Formula & Space group & Case & Method & Average lattice thermal conductivity at room temperature from the Boltzmann transport equation with a machine-learned potential [W m⁻¹ K⁻¹] & MLIP-BTE lattice thermal conductivity κ$_{L}$ in the best-conducting direction at room temperature [W m⁻¹ K⁻¹] & MLIP-BTE phonon thermal conductivity at room temperature, minimised over all directions [W m⁻¹ K⁻¹] & Highest-to-lowest directional ratio of lattice thermal conductivity κ$_{l}$ at room temperature obtained by solving the BTE with a machine learning potential (MLP) & Tr(κ$_{L}$)/3 of the isotope-pure crystal at room temperature from the phonon Boltzmann equation with an ML interatomic potential [W m⁻¹ K⁻¹] & MLIP-BTE average phonon linewidth normalized by frequency at room temperature [%] & experimental value \\
\hline
ZnGa2O4 & Fd-3m & temperature: 300 & Boltzmann equation in PET-MAD, on a structure that the potential relaxed and DFT didn't & 21.06 & 21.06 & 21.06 & 1.00 & 21.51 & 1.60 & thermal conductivity 22.1 W/(m K) (single crystal, 295 K, laser flash diffusivity) \\